Simulation summary

With rev-vdW-DF2, we obtain for BiSb3Se5S (Pm) a volume per atom of 27 Å³ per atom. With PBEsol, we obtain for HfNb3O8 (Pmmm) a volume per atom of 12 Å³ per atom. Calculations on brookite TiO2 with PBE yield a volume per atom of 11 Å³ per atom. Experiment gives TiO2 (Pbca) a volume of 10.72 Å³/atom (diffraction). Calculations on In3Al3P3Sb2As (Pmm2, no. 25) with PET-OMat-S (machine-learned potential) yield a volume per atom of 27 Å³ per atom.